Calculated properties

As measured, AgF3K (Pnma) has a volume of 16.09 Å³/atom (293 K, diffraction). When orthorhombic AgF3K [Pnma, #62] is calculated with r2SCAN meta-GGA, the volume is 16.1 Å³ per atom. When triclinic Al4B2Mo3 [P-1, #2] is calculated with r2SCAN meta-GGA, the volume is 12.8 Å³ per atom. When orthorhombic FeGaMg [Pbcm, #57] is calculated with r2SCAN meta-GGA, the volume is 15.3 Å³ per atom. We ran r2SCAN meta-GGA on trigonal Ca3Sc [P312, #149] and found that its volume is 38.2 Å³ per atom. We ran r2SCAN+rVV10 on tetragonal PtS4Sc2 [P4/ncc, #130] and found that its volume is 19.9 Å³ per atom. When monoclinic AlAsCaO6Sr [Cm, #8] is calculated with r2SCAN meta-GGA, the volume is 10.4 Å³ per atom. We ran r2SCAN meta-GGA on orthorhombic Ni3P3S5Sc7 [Pmm2, #25] and found that its volume is 17.4 Å³ per atom. We ran r2SCAN+rVV10 on InAlO3 [P63/mmc] and found that its volume is 10.8 Å³ per atom. When ScCoNi3As4 [P3m1] is calculated with r2SCAN+rVV10, the volume is 15.3 Å³ per atom. When monoclinic Au2RuSe3 [Pm, #6] is calculated with r2SCAN+rVV10, the volume is 20.9 Å³ per atom. When orthorhombic Ru3Ta2 [Pnma, #62] is calculated with revTPSS, the volume is 15.2 Å³ per atom. As measured, NaSnN (P63mc) has a volume of 17.44 Å³/atom (220 K, diffraction). We ran r2SCAN meta-GGA on NaSnN [P63mc] and found that its volume is 17.4 Å³ per atom.